HSE predicts that TlAg₃S₂ (thallium silver sulfide) (P3̄m1, trigonal) has a ΔEf of -0.2 eV per atom. In experiments on TlAg3S2 (phase not stated), the formation enthalpy is -128.4 kJ/mol, or -0.2218 eV/atom (298 K, EMF).
r²SCAN gives intermetallic Sr₇PdZn (C2/m, monoclinic) a calculated band gap of 0.0 eV.
GGA-PBE gives VB2 (P63/mmc) a V/N of 8 Å³/atom. In the lab, VB2 (P6/mmm) shows a volume of 7.93 Å³/atom (295 K, diffraction).
GGA-PBE gives T2-molybdenum borosilicide a ΔEf of -0.4 eV per atom.
r²SCAN predicts that Na₄BiAlO₆ (sodium bismuth aluminum oxide) (C2, monoclinic) has a crystallographic density Dx of 5.09 g cm⁻³, a decomposition energy ΔEd (compound minus competing phases) of 32 meV per atom and an atomisation energy per atom of 4.19 eV per atom.
r²SCAN+U gives NaAlVO4 (Cmc21) a maximum local magnetic moment of 0.72 μB, a μ0M of 0.00 T and an E(lowest non-FM order) − E(FM) of -33.8 meV per magnetic atom.
HSE predicts that K2Nb3Tc3Te6 (P-6) has a calculated band gap of 1.0 eV.
GGA-PBE gives YMgSi (yttrium magnesium silicide) (Pnma, orthorhombic) a crystallographic density Dx of 3.63 g cm⁻³, a decomposition energy ΔEd (compound minus competing phases) of 60 meV per atom, an atomisation energy per atom of 3.97 eV per atom and a D(EF) of 0.68 per eV per atom.
r²SCAN predicts that hafnium titanate (Pnc2, orthorhombic) has a magnetic moment of 0.0 μB/atom.
r²SCAN+U+rVV10 gives CoNbBr₆ (cobalt niobium bromide) (P1, triclinic) a crystallographic density Dx of 4.53 g cm⁻³ and a decomposition energy ΔEd (compound minus competing phases) of 76 meV per atom.
r²SCAN predicts that Na2AuH3 (I-4m2) has a ΔEf of -0.2 eV per atom.
r²SCAN gives LuMnGe (lutetium manganese germanide) (Pnma, orthorhombic) a calculated band gap of 0.0 eV.
r²SCAN+rVV10 gives CsClO3 (R3m) a crystallographic density Dx of 3.85 g cm⁻³, a decomposition energy ΔEd (compound minus competing phases) of 75 meV per atom and an atomisation energy per atom of 3.03 eV per atom. In the lab, it shows a density of 3.57 g/cm³ (hexagonal, 298 K).
r²SCAN+U, at 300 K with vibrations gives SrMnCl4 (I41/a) a vibrationally corrected r²SCAN+U equilibrium volume at 300 K of 26.86 Å³/atom.
r²SCAN predicts that trilithium bismuthide (P6₃/mmc, hexagonal) has a magnetic moment of 0.0 μB/atom.
HSE predicts that NaUO₃(OH) (R3m, rhombohedral) has a calculated band gap of 3.9 eV.
r²SCAN predicts that intermetallic ReMnAl₄ (P4/mmm, tetragonal) has a ΔEf of -0.2 eV per atom.
r²SCAN+rVV10 gives BaSn₂IF₅ (Pmma, orthorhombic) a magnetic moment of 0.0 μB/atom.
r²SCAN+D4 gives (C₂H₈N)₂(Br₂)Br₂ (Pmna, orthorhombic) a crystallographic density Dx of 2.20 g cm⁻³ and a decomposition energy ΔEd (compound minus competing phases) of 81 meV per atom.
GGA-PBE gives Ce₂Ir₆B₃ (cerium iridium boride) (P6̄m2, hexagonal) a ΔEf of -0.7 eV per atom.
HSE gives Tl₅Nb₂S₄Cl₉ (Immm, orthorhombic) a calculated band gap of 2.4 eV.
r²SCAN+U predicts that BiCrIrO6 (P312) has a maximum local magnetic moment of 2.23 μB, a μ0M of 0.00 T and an E(lowest non-FM order) − E(FM) of -146 meV per magnetic atom.
HSE gives gold(III) oxide chloride (R3̄, rhombohedral) a calculated smallest direct gap of 2.54 eV.
r²SCAN predicts that Ba₂YbReO₆ (barium ytterbium rhenium oxide) (Fm3̄m, cubic) has a ΔEf of -2.9 eV per atom.